[r2SCAN] Ca₅Sn₂N₆ (#12): formation energy = -0.7 eV per atom
[r2SCAN] Ba3Sr2Pt2 (C2/m): formation energy = -0.6 eV per atom
[r2SCAN] Tl₂NiNp₃O₁₂ (#12): formation energy = -2.3 eV per atom
[r2SCAN] BaMnAgAs₂ (#119): formation energy = -0.7 eV per atom
[r2SCAN+rVV10] C₁₅H₁₂AgN₃O₃S (#2): formation energy = 0.0 eV per atom
[r2SCAN] Ag₆Se₂S (#15): formation energy = -0.1 eV per atom
[r2SCAN] FePt₅Sb (#123): formation energy = -0.3 eV per atom
[r2SCAN+rVV10] Tl₃CmS₃ (#11): formation energy = -1.1 eV per atom
[r2SCAN] CrMnFeSi (#216): formation energy = -0.1 eV per atom
[r2SCAN] cubic perovskite NaMgF₃: formation energy = -3.5 eV per atom [observed: NaMgF3 (Pnma): formation enthalpy = -1702 kJ/mol (powder, 298 K, precipitation calorimetry)]
[r2SCAN+rVV10] Sr3Ge2As4 (P21/c): formation energy = -1.0 eV per atom
[r2SCAN] Mo₂Co₅Ir (#38): formation energy = 0.0 eV per atom
[r2SCAN] Y₃Cu₂Zn (#164): formation energy = -0.3 eV per atom
[r2SCAN+rVV10] UP₂S₇ (#70): formation energy = -0.7 eV per atom
[r2SCAN] La₂InSn₉ (#123): formation energy = -0.3 eV per atom
[r2SCAN+rVV10] AgSb₂Te₄ (#166): formation energy = -0.1 eV per atom
[r2SCAN] YNi2Ga3 (P6/mmm): formation energy = -0.5 eV per atom
[r2SCAN] Mo₂Mn₂₁C₆ (#225): formation energy = 0.0 eV per atom
[r2SCAN] Sr3HfGe2O9 (P-3m1): formation energy = -2.9 eV per atom
[r2SCAN] Pd₂Pt₃Sn₂ (#12): formation energy = -0.4 eV per atom
[r2SCAN+rVV10] C15H19NO2S (P-1): formation energy = -0.1 eV per atom
[r2SCAN+U] RbK2VF5 (Immm): formation energy = -3.0 eV per atom
[r2SCAN+rVV10] K2LiTiAs2 (Ibam): formation energy = -0.8 eV per atom
[r2SCAN] FePt₆In (#123): formation energy = -0.4 eV per atom